[BEEF-vdW] NaClO₃ (space group P2₁3): bulk modulus = 26 GPa [measured: bulk modulus = 25.58 GPa (cubic, 298 K, adiabatic, from single-crystal constants, ultrasonic pulse)]
[revPBE+D3] alpha-MoSi₂ (space group I4/mmm): bulk modulus = 235 GPa [measured: bulk modulus = 188.7 GPa (tetragonal, 298 K, sample density 5.966 g/cm3, about 95% dense)]
[r²SCANh] brucite MgO₂H₂: static dielectric constant = 7.0 [measured: static permittivity = 8.9 (brucite)]
[vdW-DF-cx] rock-salt CeS: lattice constant a = 5.624 Å [measured: a = 5.778 Å (cubic)]
[PBE+D3] AlBr₃ (space group P2₁/c): formation energy = -1.05 eV per atom [measured: formation enthalpy = -511 kJ/mol (298 K)]
[optB88-vdW] monoclinic Bi₂O₃: formation energy = -1.38 eV per atom [measured: formation enthalpy = -584 kJ/mol]
[PBE+D3] thortveitite-type Mn₂P₂O₇ (space group C2/m) (remark: D3 may have made this false): formation energy = -2.02 eV per atom
[r²SCANh] double perovskite BiNaCs₂Cl₆: volume = 32.1 Å³ per atom [measured: volume = 31.87 Å³/atom (298 K, diffraction)]
[DFT-PBE] FeB-type HfSi (space group Pnma): volume = 17.2 Å³ per atom [measured: volume = 16.97 Å³/atom (diffraction)]
[DFT (LDA)] Rh₃Ti (space group Pm3̄m): longitudinal speed of sound = 6.60 km/s, transverse speed of sound = 3.70 km/s, Debye temperature = 512 K [measured: Debye temperature = 526 K (calorimetric)]
[LAK] zinc-blende GaAs (space group F-43m): isotropic shear modulus = 50.5 GPa, isotropic Young's modulus = 120 GPa, isotropic Poisson's ratio = 0.193, elastic constant C11 = 114 GPa, elastic constant C12 = 41.0 GPa, elastic constant C13 = 41.0 GPa [measured: shear modulus = 46.6 GPa, Young's modulus = 117 GPa, Poisson's ratio = 0.25, C11 = 118.8 GPa (zinc blende), C12 = 53.8 GPa (cubic, single crystal)]
[DFT-PBE] VGdO₄ (space group I4₁/amd) (remark: in its own antiferromagnetic order): net magnetic moment = 0.00 μB per atom
[HSEsol] SrHI3O9 (space group P21/c): computed least direct gap = 4.62 eV
[r²SCANh] WCoBa₂O₆ (space group Fm3̄m): spin moment of Co = 2.65 μB [measured: ordered moment = 2 μB (cubic double perovskite, rock-salt ordered, powder, for Co, 2 K, neutron diffraction)]
[DFT (r2SCAN)] Bi2Ge3O9 (space group P63/m): cohesive energy = 4.63 eV per atom
[LAK] 1T-CrTe2 (space group P-3m1): formation energy = -0.26 eV per atom
[rev-vdW-DF2] HfAu2 (space group I4/mmm): formation energy = -0.60 eV per atom
[r²SCAN+D4] Co2MnGe (space group Fm-3m): lattice constant a = 5.669 Å [measured: a = 5.75 Å (polycrystal, X-ray diffraction)]
[r²SCAN+D3] Mn₃Sm₂Sb₄S₁₂ (space group C2/m) (remark: D3 may have made this false; 4f levels left out): computed least direct gap = 1.34 eV [measured: optical gap = 1.5 eV]
[DFT-PBE] pyrochlore AgSbO₃: volume = 14.2 Å³ per atom [measured: volume = 13.44 Å³/atom (298 K, diffraction)]
[SCAN] Tl₂Te₃ (space group Cc): formation energy = -0.17 eV per atom [measured: Tl2Te3 (C2/c): formation enthalpy = -90.2 kJ/mol, or -0.187 eV per atom (at 298 K, by electromotive force measurements)]
[DFT (r2SCAN)] orthorhombic PbCsBr₃ (remark: of the electrons alone, at long wavelengths): refractive index = 2.00, birefringence = 0.0373
[r²SCANh] monoclinic Ga₂S₃ (remark: the highest of several in any direction): LO phonon at Γ = 441 cm⁻¹ [measured: Ga2S3 (γ, F-43m): zone-centre LO phonon = 360 cm⁻¹ (298 K, infrared reflectivity)]
[BLYP] alpha-NbO₂ (space group I4₁/a): computed least direct gap = 0.58 eV